Simulation summary

We ran GW (G₀W₀@r2SCAN) on Cd6S2SeTe3 [Cm] (+2% biaxial strain in the (001) plane) and found that its calculated band gap is 1.23 eV.
When Mo1 N2 Zn1 [No. 164] is calculated with GGA-PBEsol, the volume is 9.9 Å³ per atom.
We ran HSE on Cu1 La3 N3 [No. 123] and found that its bulk modulus is 122 GPa.
We ran DFT-LDA on Au1 Cd2 In2 Ir1 [No. 123] and found that its density of states within about 0.4 eV of the Fermi level is 0.463 states/eV per atom.
We ran r²SCAN on W2RuCo2Si4 [P3m1] and found that its elastic constant C33 is 377.4 GPa, its elastic constant C44 is 84.12 GPa, its Poisson's ratio (Hill average) is 0.310, its longitudinal speed of sound in a polycrystal is 6.174 km/s, its transverse speed of sound in a polycrystal is 3.239 km/s and its elastic Debye temperature is 443.3 K.
We ran HSE on MgNa2SnTe4 [I-4] (remark: doubtful: it relaxed to a cell whose proportions differ from the given one's by over 8%) and found that its calculated smallest direct gap is 2.279 eV, its hole mass (harmonic mean over directions) is 0.522 m_e, its shear modulus (Hill average) is 6.05 GPa, its Young's modulus (Hill average) is 16.51 GPa, its elastic constant C11 is 34.14 GPa and its elastic constant C12 is 18.25 GPa.
When Al1 H6 Nd1 [No. 166] is calculated with HSEsol (remark: not the ground state), the largest spin moment on one atom is 2.856 μB.
We ran HSE on C2 Mn1 W1 [No. 194] (keeping the MnWN2 lattice) and found that its density of states within about 0.2 eV of the Fermi level is 0.142 states/eV per atom and its largest spin moment on one atom is 3.003 μB.
When Au2 Ni3 Pd1 Ta2 [No. 24] is calculated with r2SCAN+rVV10 (remark: doubtful: it includes the strain energy of another functional's geometry), the formation energy is -0.20 eV per atom.
When Cd1 O6 Sn2 Zn3 [No. 99] is calculated with HSEsol, the calculated band gap is 0.86 eV.
When Ir1 Pt4 [No. 71] is calculated with TASK, the density of states within about 0.2 eV of the Fermi level is 1.370 states/eV per atom.
When Nb2 Ni3 S8 [No. 164] is calculated with DFT-LDA (remark: not the ground state), the density of states within about 0.4 eV of the Fermi level is 0.808 states/eV per atom and the largest spin moment on one atom is 0.001 μB.
When N4 Sc3 Zr2 [No. 166] is calculated with PET-OMAD-S (machine-learned potential), the shear modulus (Hill average) is 94.89 GPa, the Young's modulus (Hill average) is 238.9 GPa, the elastic constant C11 is 330.9 GPa, the elastic constant C12 is 92.58 GPa, the elastic constant C13 is 85.91 GPa and the elastic constant C33 is 296.7 GPa.
When Ba1 Ge3 O4 [No. 190] (+1.6% equibiaxial strain in (10-10)) is calculated with r²SCAN, the hole mass (harmonic mean over directions) is 0.862 m_e, the energy relative to the unstrained cell is 2.625 meV/atom and the mean in-plane stress, positive in tension is 1.626 GPa.
When P1 Si1 Ta1 [No. 129] is calculated with GGA-PBEsol (remark: without LO-TO splitting), the highest zone-center phonon frequency is 474 cm⁻¹.
We ran MACE-MPA-0 (machine-learned potential) on Pr1 S2 Tl1 [No. 166] and found that its shear modulus (Hill average) is 21.48 GPa, its Young's modulus (Hill average) is 54.10 GPa, its elastic constant C11 is 72.44 GPa, its elastic constant C12 is 20.61 GPa, its elastic constant C13 is 22.59 GPa and its elastic constant C33 is 61.70 GPa.
We ran HSE on NbSn2PtTe7Se [Pm] (-1.5% uniaxial strain along [001]) and found that its density of states within about 0.4 eV of the Fermi level is 0.336 states/eV per atom.
When ZrNbCu2Sn4 [Cm] is calculated with r²SCAN, the lattice constant a is 17.36 Å, the lattice constant b is 5.787 Å, the lattice constant c is 9.241 Å, the density is 8.435 g/cm³, the mean distance to the nearest neighbour is 2.765 Å and the β of the conventional cell is 90.12 °.
We ran MVS on monoclinic CaGe2O5 (pressure: 12 GPa) and found that its hole mass (harmonic mean over directions) is 2.611 m_e.
When Pb1 Rb2 Se2 [No. 72] is calculated with r²SCAN, the volume is 40.0 Å³ per atom.
We ran HSE06+BSE on Cs2HfF4Br2 [C2/m] and found that its binding energy of the lowest direct exciton is 1.993 eV, its energy of the lowest bright exciton is 4.670 eV and its refractive index at 589 nm with excitons is 1.720.
We ran mBEEF on Fe3 Hf4 Rh1 [No. 47] and found that its calculated band gap is 0.00 eV.
When Au1 Cu2 S2 [No. 139] is calculated with rev-vdW-DF2, the formation energy is -0.13 eV per atom.
We ran HSE06+D3(BJ) on Se7 Sn3 Ta1 Te1 [No. 6] and found that its formation energy is -0.46 eV per atom.
We ran GGA-PBEsol on Ag5Cu3 [P2/m] (-0.8% biaxial strain in the (001) plane) and found that its volume is 14.6 Å³ per atom.
When MgWN2 [P63/mmc] is calculated with GGA-PBEsol, the calculated band gap is 1.04 eV.
We ran DFT-LDA on Al1 Po2 Tl1 [No. 140] (remark: doubtful: the gap is so narrow that the bands may be inverted) and found that its mean electron effective mass is 0.27 electron masses.
We ran M08-SO on Pt3 Si3 Ti2 Zr1 [No. 156] and found that its calculated smallest direct gap is 4.288 eV.
When F4 Sr1 Zn1 [No. 63] is calculated with HSE, the calculated smallest direct gap is 6.467 eV.
When Nb (niobium) [No. 227] is calculated with TM, the volume is 18.5 Å³ per atom. Measurements on Nb (Im-3m) find a volume of 17.98 Å³/atom (diffraction).
When Bi1 In2 Te6 Y1 [No. 8] is calculated with HSE06+D3(BJ), the calculated band gap is 0.74 eV.
We ran r²SCAN on Mo1 Os3 [No. 59] (+1.5% equibiaxial strain in (100)) and found that its lattice constant a is 4.324 Å, its lattice constant b is 5.591 Å, its lattice constant c is 4.855 Å, its density is 18.86 g/cm³, its mean distance to the nearest neighbour is 2.694 Å and its shortest distance from Mo to its first shell of neighbours is 2.696 Å.